Calculated properties

Q: What does r²SCAN+D3(BJ) give for monoclinic Br₂ICl (space group C2/m) ((001) in-plane biaxial strain of -3%)?
A: The theoretical min. direct gap is 1.285 eV.

In the lab, CrSn2 (Fddd) shows a volume of 19.60 Å³/atom (diffraction).
Task: estimate the SevenNet-l3i5 (machine-learned potential) result for hexagonal CrSn₂ (space group P6₂22) (remark: not the ground state).
Answer: V/N 20.9 A^3/atom

Q: What does PBEsol+SOC give for orthorhombic LaWO₄ (space group Cmmm)?
A: The density of electronic states g(E) within roughly 0.2 eV on either side of the Fermi level is 0.396 states/eV per atom.

As measured, BeCl2 (Ibam) has a volume of 22.58 Å³/atom (diffraction).
Task: estimate the WC result for tetragonal BeCl₂ (space group I-42d).
Answer: V/N 21.0 A^3/atom

Task: estimate the r²SCAN result for Ta2VPt (space group P4/mmm).
Answer: V/N 16.1 A^3/atom

Experiment gives MoSe2 (3-layer polytype, R3m) an optical gap of 1.51 eV (nanostructure, 2 layers, photoluminescence).
Task: estimate the SOGGA11 result for 3R-MoSe₂ ((0001) in-plane biaxial strain of +2.4%).
Answer: theoretical E_gap 0.66 eV

Q: What does SG4 give for cubic SrZrF₆ (space group Fm-3m) (remark: doubtful)?
A: The electron effective mass m* is 3.37 mₑ.

Task: estimate the r²SCAN result for AgAl6 (space group C2/m) (on the lattice of CuAl6).
Answer: dimensionless electron–phonon coupling λ_el-ph 0.359 and mean free path l_e of conduction electrons at 300 K 17.58 nm

Task: estimate the PET-OMat-S (machine-learned potential) result for tetragonal Ga₄Al₂P₃As₃ (space group P-4m2) ([100] axis strained uniaxially by +4.5%).
Answer: E_strained − E_unstrained 14.45 meV/atom and uniaxial stress σ (positive in tension) 4.560 GPa

Task: estimate the PET-MAD-S 1.6 (machine-learned potential) result for tetragonal HfZrCdAg (space group P4mm) (remark: doubtful: it relaxed to a cell whose proportions differ from the given one's by over 8%).
Answer: elastic stiffness coefficient c44 60.47 GPa, Poisson's ratio (Voigt–Reuss–Hill average) 0.328, v_L (polycrystal) 3.606 km s⁻¹, polycrystalline shear wave velocity 1.824 km s⁻¹ and θ_D^el 221.9 K

Task: estimate the N12 result for tetragonal EuCoGe₃ (space group I4mm).
Answer: theoretical E_gap 0.00 eV

Q: What does MACE-MPA-0 (machine-learned potential) give for tetragonal MgAg₂SnTe₄ (space group I-4) (under uniaxial strain of +2.4% in the [100] direction, other dimensions fixed) (remark: without LO-TO splitting)?
A: The maximum zone-center phonon frequency (no LO-TO splitting) is 209 1/cm.